{"formula": "CuInLaTeSe2", "sg": "Pm", "xc": "PET-OMAD-S (machine-learned potential)", "remark": "without LO-TO splitting", "highest optical phonon frequency at Γ [cm-1]": 189}
{"formula": "wurtzite cadmium telluride", "sg": "P6_3mc", "xc": "optB88-vdW", "volume [Å³/atom]": 36.6, "lab value": "CdTe (F-43m): volume = 34.01 Å³/atom (diffraction)"}
{"formula": "Al4Hf2Y", "sg": "I4/mmm", "case": "+0.8% biaxial strain parallel to (001)", "xc": "MACE-MPA-0 (machine-learned potential)", "E(ε) − E(0) [meV atom⁻¹]": 1.530, "average of the two in-plane principal stresses (tension taken as positive) [GPa]": 1.522}
{"formula": "Cs2Hg2Te3", "sg": "C2/m", "case": "+4.5% shear strain between [100] and [010]", "xc": "PBEsol", "calculated band-gap energy [eV]": 0.18}
{"formula": "NiAgI4", "sg": "C2", "xc": "PBEsol", "unit cell dimension a [Å]": 8.538, "unit-cell parameter b [Å]": 10.97, "c-axis lattice parameter [Å]": 6.008, "density [g/cm^3]": 5.563, "mean NN distance [Å]": 2.511, "cell angle beta (conventional cell) [°]": 134.3}
{"formula": "BiCsS2", "sg": "R3m", "xc": "TM", "formation energy [eV per atom]": -0.88}
{"formula": "C18H12N2O2", "sg": "P-1", "xc": "HSE06+D3(BJ)", "calculated minimum vertical band gap [eV]": 1.912, "lab value": "C18H12N2O2 (P-1): optical gap = 2.1 eV (film, UV-Vis absorption onset)"}
{"formula": "In7As3Sb4", "sg": "R3", "xc": "PET-MAD-S 1.6 (machine-learned potential)", "Voigt–Reuss–Hill shear modulus [GPa]": 21.77, "Young's modulus (Voigt–Reuss–Hill average) [GPa]": 56.76, "elastic stiffness coefficient c11 [GPa]": 82.24, "elastic stiffness coefficient c12 [GPa]": 33.51, "elastic stiffness coefficient c13 [GPa]": 28.50, "elastic stiffness coefficient c33 [GPa]": 88.16}
{"formula": "Zn2HgCdSe4", "sg": "Pm", "xc": "evGW@r2SCAN", "calculated band-gap energy [eV]": 1.45}
{"formula": "Pt2ZnGe2", "sg": "P-3m1", "xc": "HSE06", "remark": "without LO-TO splitting", "highest optical phonon frequency at Γ [cm-1]": 245}
{"formula": "Cd3Pb2S4Se", "sg": "R3m", "xc": "r2SCAN", "direction-averaged hole mass m_h (harmonic mean) [m0]": 0.445}
{"formula": "ZrPbN2", "sg": "I-42d", "case": "in the unit cell of BaZrN2", "xc": "r2SCANh", "calculated minimum vertical band gap [eV]": 1.613}
{"formula": "H4CoNBr3", "sg": "P6_3", "xc": "r2SCAN", "total magnetic moment per atom [μ_B/atom]": 0.33}
{"formula": "MgLaLuO4", "sg": "Aem2", "xc": "r2SCAN", "m_e* [m0]": 1.24}
{"formula": "CaNa2SiSe4", "sg": "I-42m", "xc": "HSE06", "volume [Å³/atom]": 26.6}
{"formula": "Ru4Co8Nb3Hf", "sg": "Pm-3m", "xc": "r2SCAN", "remark": "doubtful", "formation energy [eV per atom]": -0.04}
{"formula": "Pt4CaSrSb4", "sg": "P4mm", "xc": "OFR2", "average DOS within approximately ±0.2 eV of the Fermi level [states/eV per atom]": 0.501}
{"formula": "La5SeP4", "sg": "R-3m", "xc": "r2SCAN+rVV10", "volume [Å³/atom]": 27.8}
{"formula": "NiFe3N4", "sg": "P-43m", "xc": "r2SCAN", "density [g/cm^3]": 6.206, "mean NN distance [Å]": 1.821, "unit cell dimension a [Å]": 4.227, "mean Ni-site bond distance (CN = 4) [Å]": 1.892}
{"formula": "La3RhCd3Sn2", "sg": "P-62m", "xc": "revTPSS", "remark": "doubtful: it includes the strain energy of another functional's geometry", "formation energy [eV per atom]": -0.65}
{"formula": "methane (CH4)", "sg": "I-43m", "case": "at a pressure of 0.5 GPa", "xc": "PET-MAD-S 1.6+D3(BJ) (machine-learned potential)", "volume [Å³/atom]": 8.5}
{"formula": "Co3Ru", "sg": "P-6m2", "xc": "PBEsol", "total magnetic moment per atom [μ_B/atom]": 1.00}
{"formula": "HfZr4C4O", "sg": "I4/mmm", "xc": "N12", "average DOS within approximately ±0.2 eV of the Fermi level [states/eV per atom]": 0.189}
{"formula": "PbRbAs", "sg": "P6_3mc", "xc": "PBEsol", "remark": "without LO-TO splitting", "highest optical phonon frequency at Γ [cm-1]": 181}